Calculated properties

Calculations on Zr3Pt4P4 (I-42m) with r2SCAN+D3(BJ) yield a formation energy of -0.9 eV per atom.
With PET-MAD-S 1.6 (machine-learned potential), we obtain for SrPdAs (P-6m2) (remark: without LO-TO splitting) a highest zone-center phonon frequency of 213 cm⁻¹.
As measured, C6H3I3 (P212121) has a = 4.329, b = 14.224, c = 14.515 Å (161 K, diffraction, on the paper's own axes). Calculations on C6H3I3 (P212121) (at 4.5 GPa) with HSE06+D3 yield a lattice constant a of 3.949 Å, a lattice constant b of 13.35 Å, a lattice constant c of 13.68 Å, a density of 4.197 g/cm³, a mean distance to the nearest neighbour of 1.402 Å and a shortest distance from C to its first shell of neighbours of 1.080 Å.
With GGA-PBEsol, we obtain for monoclinic BaSbO3 (C2/m, no. 12) (+2.25% uniaxial strain along [001]) a mean electron effective mass of 0.26 electron masses.
Calculations on orthorhombic HfTi2C4 (Immm, no. 71) with GGA-PBEsol yield a lowest optical phonon at the zone centre (negative if imaginary) of 41.99 cm⁻¹.
Calculations on monoclinic Y2ZnMnO6 (C2/m, no. 12) (spins ferromagnetic) with LDA+U yield a net magnetic moment of 0.3 μB per atom.
With GGA-PBEsol, we obtain for ScPtCu2 (P4/mmm) a formation energy of -0.5 eV per atom.
Calculations on trigonal nickel disulfide (NiS2) (P-3m1, no. 164) with r2SCAN+D3(BJ) yield a density of states within about 0.2 eV of the Fermi level of 0.401 states/eV per atom, a mean Fermi velocity of 4.074 10⁵ m/s, a shear modulus (Hill average) of 33.39 GPa, a Young's modulus (Hill average) of 85.09 GPa, an elastic constant C11 of 218.1 GPa and an elastic constant C12 of 70.66 GPa.
Calculations on Cu2GaAlSe4 (Ama2) with HSE06 hybrid DFT (remark: doubtful: it includes the strain energy of another functional's geometry) yield an energy relative to the I-42m order of 38.34 meV/atom.
Calculations on cubic Mo4MnGaSe8 (F-43m, no. 216) (-2% biaxial strain in the (111) plane) with CHGNet 0.3.0 (machine-learned potential) yield an energy relative to the unstrained cell of 4.893 meV/atom and a mean in-plane stress, positive in tension of -1.736 GPa.
With HSE06+D3, we obtain for monoclinic C6H18Si2Po (C2/c, no. 15) a density of 1.965 g/cm³, a mean distance to the nearest neighbour of 1.206 Å, a lattice constant a of 9.588 Å, a lattice constant b of 11.10 Å, a lattice constant c of 11.64 Å and a β of the conventional cell of 104.2 °.
With SevenNet-l3i5 (machine-learned potential), we obtain for tetragonal IrRu8 (I4/mmm, no. 139) a bulk modulus of 327 GPa.